Crystal & Symmetry & System & Functional & Remark & Result & lab value \\
\hline
marcasite-type ruthenium dinitride & - & - & r2SCAN & - & density of states within about 0.2 eV of the Fermi level 0.327 states/eV per atom & - \\
hexagonal gadolinium indate & - & - & SevenNet-l3i5 (machine-learned potential) & - & formation energy -2.5 eV/atom & - \\
Zr$_2$IrPtSi$_2$ & #31 & Zr$_{\mathrm{Ir}}^{0}$, 24 atoms/cell & rev-vdW-DF2 & - & density of states within about 0.4 eV of the Fermi level 0.496 states/eV per atom & - \\
Ti$_2$Nb$_2$CN$_3$ & #99 & - & PBEsol & - & bulk modulus 311 GPa & - \\
PdPbF$_6$ & #166 & - & r2SCAN & - & electron effective mass 0.72 m_e & - \\
(010) MgRuIn$_2$ surface & #63 & slab thickness = 10.5 Å & HSE06 & - & density of states within about 0.2 eV of the Fermi level 0.282 states/eV per atom & - \\
MnCo$_2$Ge & #139 & - & PBEsol & - & calculated band gap 0.0 eV & MnCo2Ge (L21 Heusler, Fm-3m): band gap = 0 eV (metallic, no gap) \\
Sc4AsS2 & P21/m & Si substituting for As, 1 in 4 & HSE12 & - & density of states within about 0.4 eV of the Fermi level 0.382 states/eV per atom & - \\
TaNb$_6$MoC$_4$ & #156 & Ta$_{\mathrm{Mo}}^{0}$, 48-atom supercell, referenced to the pure elements & r2SCAN+SOC & doubtful: it includes the strain energy of another functional's geometry & formation energy -0.8 eV & - \\
Zr3RhCo2Ga3 & P-62m & (10-10) surface, 6.0 Å film & r2SCAN & - & mean distance to the nearest neighbour 2.507 Å; distance between the film's outermost nuclei 4.542 Å; shortest distance between two atoms 2.431 Å & - \\
Fe$_4$NiIn$_2$ & #12 & - & SOGGA11 & - & density of states within about 0.4 eV of the Fermi level 0.671 states/eV per atom; spin polarisation near the Fermi level -8.11 %; largest spin moment on one atom 2.312 μB & - \\
La$_2$AuGa$_7$ & #115 & Cu$_{\mathrm{Au}}$, 1 out of 4 & HSE06 & - & density of states within about 0.4 eV of the Fermi level 0.233 states/eV per atom & - \\
In2Ga2S3Te3 & - & P substituting for S (site 1 of 3) in a sheet, 1 in 6 & vdW-DF2 & - & work function 5.6 eV & - \\
MnCu2Ga & Fm-3m & (110) surface, 8.3 Å film & PBEsol+DMFT & - & calculated band gap 0.0 eV & - \\
(0001) hafnium digermanide surface & #180 & slab thickness = 16.3 Å & PBEsol & doubtful & density of states within about 0.2 eV of the Fermi level 0.452 states/eV per atom & - \\
PdCrO$_4$ & #109 & - & PET-OMat-S (machine-learned potential) & without LO-TO splitting & highest zone-center phonon 679 cm-1 & - \\